Computed values

| Compound | Space group | Method | Volume [Å³ per atom] | lab value |
|---|---|---|---|---|
| alpha-quartz silica | - | Tersoff (force field) | 13.7 | volume = 12.58 Å³/atom (diffraction) |
| delta′-dititanium nitride | - | SevenNet-l3i5 (machine-learned potential) | 12.8 | volume = 12.58 Å³/atom (diffraction) |
| zinc-blende ZnTe | - | PBE+D3 | 28.9 | volume = 28.08 Å³/atom (diffraction) |
| Li5Sn2 | R-3m | DFT (PBEsol) | 17.7 | volume = 18.37 Å³/atom (diffraction) |